DFT results

Ti₂MoZn (space group Fm-3m, cubic) by isotropic Eliashberg theory in PBEsol → superconducting transition temperature from isotropic Eliashberg theory 7.7 K
KLaSiS₄ (space group P2₁/m, monoclinic) by r2SCAN → atomic volume 26.1 Å^3/atom
GdBeSi (space group P6₃/mmc, hexagonal) by r2SCAN → largest local moment 7.21 μB, saturation magnetisation μ_0M_s 1.64 T, unsigned degree of spin polarisation at EF 39 %, energetic preference for ferromagnetism over the lowest-lying alternative ordering 27 meV per magnetic atom
Li6NICl2 (space group C2/m) by HSE06 → theoretical minimum direct energy gap 3.79 eV, ρ_calc 2.26 g/cm^3, decomposition energy ΔEd (compound minus competing phases) 24 meV atom⁻¹
Ti₄FeP (space group I422, tetragonal) by r2SCAN → total magnetic moment per atom 0.00 μB per atom
Ba₃Ho₄O₉ (space group R32, rhombohedral) by r2SCAN (remark: 4f levels left out) → theoretical band gap 3.85 eV
CrNiRh (space group Imma, orthorhombic) by r2SCAN → atomic volume 12.5 Å^3/atom
Ti2TcO6 (space group P-31m) by r²SCAN+U → theoretical minimum direct energy gap 1.53 eV
K₂CoPtF₆ (space group P4/m, tetragonal) by r²SCAN linear response → linear-response magnon bandwidth W 243 meV, Curie-Weiss temperature from linear response -430 K, magnon velocity from linear response 41.3 km/s
orthorhombic PrFeO₃ by r²SCAN+U (remark: 4f moments left out) → largest local moment 3.93 μB, saturation magnetisation μ_0M_s 0.00 T, energetic preference for ferromagnetism over the lowest-lying alternative ordering -234 meV per magnetic atom [experimental value: saturation magnetisation 0.0071 T (weak ferromagnetism of canted antiferromagnet)]
Ca₂CoFeO₆ (space group P2₁/c, monoclinic) by PBE → total magnetic moment per atom 0.45 μB per atom
CsMnF5 (space group Pnma) by r²SCAN+U → largest local moment 2.44 μB, saturation magnetisation μ_0M_s 0.00 T, energetic preference for ferromagnetism over the lowest-lying alternative ordering -5 meV per magnetic atom
PtTeSe (space group P2₁, monoclinic) by r²SCAN+D3 → ρ_calc 8.82 g/cm^3, decomposition energy ΔEd (compound minus competing phases) 125 meV atom⁻¹
TiNi₆Sb (space group P4/mmm, tetragonal) by r2SCAN → formation enthalpy -0.27 eV atom⁻¹
Cs2AgTeCl (space group P-6m2) by r2SCAN → total magnetic moment per atom 0.00 μB per atom
Ba2AgUO6 (space group I4/mmm) by r²SCAN+U → total magnetic moment per atom 0.00 μB per atom
CuNiO(PO₄) (space group C2/c, monoclinic) by r2SCAN → formation enthalpy -1.55 eV atom⁻¹
Ba3FeTa2O9 (space group P-3m1) by r²SCAN+U → largest local moment 3.51 μB, saturation magnetisation μ_0M_s 0.00 T, energetic preference for ferromagnetism over the lowest-lying alternative ordering -1 meV per magnetic atom
LaZn₃P₃ (space group P6₃/mmc, hexagonal) by r2SCAN → theoretical band gap 0.37 eV [experimental value: band gap 0.4 eV (hexagonal ScAl3C3-type, powder, UV-Vis diffuse reflectance)]
Ba₂Mn₃As₃F (space group P4/nmm, tetragonal) by r²SCAN+rVV10 → ρ_calc 5.66 g/cm^3, decomposition energy ΔEd (compound minus competing phases) -15 meV atom⁻¹, E_coh 4.32 eV atom⁻¹
Mn₃RhGe₄ (space group R3, rhombohedral) by r2SCAN → total magnetic moment per atom 1.05 μB per atom
Li2BeCl4 (space group Ama2) by PBE → atomic volume 21.6 Å^3/atom
AlAcO₃ (space group Pm-3m, cubic) by PBE → atomic volume 11.7 Å^3/atom
K5BeO3I (space group Ima2) by HSE06 → theoretical band gap 2.85 eV
Ag₂PdBr₆ (space group P-31m, trigonal) by r²SCAN+rVV10 → atomic volume 25.2 Å^3/atom
Li₆CdSe₄ (space group P-42m, tetragonal) by HSEsol → theoretical minimum direct energy gap 3.01 eV, ρ_calc 3.64 g/cm^3, decomposition energy ΔEd (compound minus competing phases) 44 meV atom⁻¹
Li₃Mg (space group Fm-3m, cubic) by PBE → formation enthalpy -0.03 eV atom⁻¹
Cs₃TaTe₅ (space group Cmc2₁, orthorhombic) by r2SCAN → formation enthalpy -0.87 eV atom⁻¹
cubic double perovskite Sr₂AlSbO₆ by r²SCANh → theoretical band gap 4.20 eV
Hg3AsSe4I (space group P31c) by HSE06 → theoretical minimum direct energy gap 2.37 eV
Li₅Ti₄Ni₅Al₆ (space group I-4m2, tetragonal) by PBE → total magnetic moment per atom 0.00 μB per atom
PrFeSi (space group P4/nmm, tetragonal) by PBE → atomic volume 19.6 Å^3/atom